Calculated properties

[LDA] RuNiAl2 (P4/mmm), +3.6% uniaxial strain along [001]: lattice constant a = 2.917 Å, lattice constant c = 5.826 Å, density = 7.158 g/cm³, mean distance to the nearest neighbour = 2.521 Å, shortest distance from Ni to its first shell of neighbours = 2.516 Å, longest distance from Ni to its first shell of neighbours = 2.917 Å
[PBE] ScSn2BiO6 (Imm2), at 4 GPa: lattice constant a = 5.910 Å, lattice constant b = 8.202 Å, lattice constant c = 6.028 Å, density = 6.676 g/cm³, mean distance to the nearest neighbour = 2.076 Å, shortest distance from O to its first shell of neighbours = 1.970 Å
[PBEsol] L12 Ni3Fe (Pm-3m), at 7.5 GPa: lattice constant a = 3.451 Å, density = 9.372 g/cm³, mean distance to the nearest neighbour = 2.440 Å, shortest distance from Ni to its first shell of neighbours = 2.440 Å, longest distance from Ni to its first shell of neighbours = 2.440 Å, change in volume = -3.052 % [measured: Ni3Fe (Pm-3m) at ambient pressure: a = 3.545 Å (295 K)]
[PBEsol] ordered Hf0.25Ti0.75Si0.5Ge0.5 (Pm), at 6 GPa: lattice constant a = 5.037 Å, lattice constant b = 3.654 Å, lattice constant c = 6.549 Å, density = 7.212 g/cm³, mean distance to the nearest neighbour = 2.503 Å, shortest distance from Si to its first shell of neighbours = 2.445 Å
[PBEsol] Mn2IrCo (C2/m) (remark: not the ground state): lattice constant a = 8.337 Å, lattice constant b = 2.560 Å, lattice constant c = 4.324 Å, density = 13.21 g/cm³, mean distance to the nearest neighbour = 2.443 Å, β of the conventional cell = 100.3 °
[PBE] HfSn3O8 (Cmmm), -0.5% biaxial strain in the (001) plane: lattice constant a = 6.802 Å, lattice constant b = 6.822 Å, lattice constant c = 6.505 Å, density = 7.290 g/cm³, mean distance to the nearest neighbour = 2.083 Å, shortest distance from Sn to its first shell of neighbours = 2.081 Å
[PBEsol] beta-lithium beryllium silicate: lattice constant a = 4.701 Å, lattice constant b = 4.943 Å, lattice constant c = 7.699 Å, density = 2.695 g/cm³, mean distance to the nearest neighbour = 1.716 Å, β of the conventional cell = 127.6 ° [measured: a = 4.702 Å (single crystal, single-crystal X-ray diffraction, on the paper's own axes), density 2.688 g/cm³ (liberite)]
[PBEsol] NiAs-type titanium monotelluride (P6_3/mmc): lattice constant a = 3.602 Å, lattice constant c = 7.226 Å, density = 7.179 g/cm³, mean distance to the nearest neighbour = 2.754 Å [measured: a = 3.834, c = 6.39 Å (NiAs type, 298 K)]